| Formula | Symmetry | System | Functional | Remark | Result | observed |
|---|---|---|---|---|---|---|
| TiSiC2 | P-4m2, #115 | - | PBEsol | - | cell volume per atom 11.6 Å³ per atom | - |
| Ge | - | at 1.5 gigapascals | PBE | - | cell volume per atom 23.4 Å³ per atom | Ge (Fd-3m) at ambient pressure: volume = 22.64 Å³/atom (298 K, diffraction) |
| hcp K | P63/mmc | - | r2SCAN | doubtful | electron-phonon coupling constant λ 0.097 | K (Im-3m): electron–phonon coupling constant = 0.13 (recommended thermodynamic lambda) |
| zinc-blende GaAs | F-43m | - | PBEsol on HSE06 bands + SOC | - | electron mobility (directional average, 300 K) 9077 cm²/Vs; μ_p at 300 K (isotropic average) 405.7 cm²/Vs | electron mobility = 8500 cm²/(V s) (300 K, handbook's upper value for pure samples), hole mobility = 450 cm²/(V s) (295 K, Hall mobility) |